With LDA, we obtain for Ta5Mo [P4/mmm] a mean atomic volume of 16.8 Å³ per atom.

Calculations on silver orthothiophosphate [No. 31] with r2SCAN yield a mean atomic volume of 21.5 Å³ per atom. Experiment gives it a volume of 21.32 Å³/atom (diffraction).

With r²SCAN+rVV10, we obtain for BeCdTe2 [No. 33] a mean atomic volume of 27.8 Å³ per atom.

With r2SCAN, we obtain for C15 V2Zr (spin-paired calculation) a mean atomic volume of 16.4 Å³ per atom. In the lab, V2Zr (Fd-3m) shows a volume of 17.09 Å³/atom (diffraction).

Calculations on NiScSn [No. 62] with r2SCAN yield a mean atomic volume of 18.0 Å³ per atom. Measurements on it find a volume of 18.03 Å³/atom (diffraction).

Calculations on Ni3SiZr2 [No. 194] with r2SCAN yield a mean atomic volume of 14.0 Å³ per atom.

With r2SCAN, we obtain for Y2Ge2O7 [P-1] a mean atomic volume of 12.7 Å³ per atom. When Y2Ge2O7 (P43212) is measured, the volume is 13.01 Å³/atom (295 K, diffraction).

Calculations on SSc6Se2 [No. 14] with r²SCAN+rVV10 yield a mean atomic volume of 20.7 Å³ per atom.

Calculations on Co3AlSi5 [C2/c] with r2SCAN yield a mean atomic volume of 12.9 Å³ per atom.

With r2SCAN, we obtain for Cu8Sn3VSe4S8 [Cm] a mean atomic volume of 20.5 Å³ per atom.

With r2SCAN, we obtain for AlTa3 [No. 63] a mean atomic volume of 17.3 Å³ per atom.

Calculations on OSrY2 [No. 166] with r2SCAN yield a mean atomic volume of 26.2 Å³ per atom.

Calculations on NbO4Sr2 [No. 139] with r2SCAN yield a mean atomic volume of 14.6 Å³ per atom.

Calculations on C16LaTa8Ti7 [No. 2] with PBEsol yield a mean atomic volume of 11.0 Å³ per atom.

With r²SCANh, we obtain for Ga15Ge4RhSb8Te4 [No. 8] a mean atomic volume of 27.2 Å³ per atom.

Calculations on ordered CuGaTe0.5Se1.5 [No. 5] with r²SCAN+rVV10 yield a mean atomic volume of 22.8 Å³ per atom.

Calculations on Ag16CdIn14S16Se16Te [No. 5] (spin-paired calculation) with HSEsol yield a mean atomic volume of 25.5 Å³ per atom.

Calculations on Ca3PtSr [No. 65] with r2SCAN yield a mean atomic volume of 35.3 Å³ per atom.

With r2SCAN, we obtain for Ag2CdIn [No. 25] a mean atomic volume of 19.4 Å³ per atom.

Calculations on α-gallium mononitride with r²SCAN+rVV10 yield a mean atomic volume of 11.3 Å³ per atom. Experiment gives GaN (P63mc) a volume of 11.52 Å³/atom (diffraction).

Calculations on ClNdRh [No. 166] with vdW-DF3-opt2 yield a mean atomic volume of 24.9 Å³ per atom.

Calculations on GdRu2Ta [No. 123] with r2SCAN yield a mean atomic volume of 17.8 Å³ per atom.

With r2SCAN, we obtain for Cu3Ni [No. 65] a mean atomic volume of 11.2 Å³ per atom.

Calculations on Nd2Zr2O7 [Fd-3m] with r2SCAN yield a mean atomic volume of 14.0 Å³ per atom. As measured, it has a volume of 13.86 Å³/atom (diffraction).

Calculations on Bi2ZrO5 [Pnma] with r²SCANh yield a mean atomic volume of 13.3 Å³ per atom.

With r²SCAN+U, we obtain for B2CeNiO6 [No. 148] a mean atomic volume of 10.6 Å³ per atom.

With r²SCAN+rVV10, we obtain for BaOSb2Sr3 [No. 107] a mean atomic volume of 31.6 Å³ per atom.

With HSE06+D3, we obtain for IO2PbSb [No. 63] a mean atomic volume of 20.8 Å³ per atom.

With PBEsol, we obtain for Mg2Si [Fm-3m] a mean atomic volume of 21.1 Å³ per atom. In experiments on it, the volume is 21.34 Å³/atom (diffraction).

With r2SCAN, we obtain for BiHf2N [No. 194] a mean atomic volume of 17.6 Å³ per atom.

Calculations on Cu23InLu24O72 [No. 2] with r²SCAN+U yield a mean atomic volume of 10.9 Å³ per atom.

With r2SCAN, we obtain for Al2SeTe2 [No. 9] a mean atomic volume of 30.7 Å³ per atom.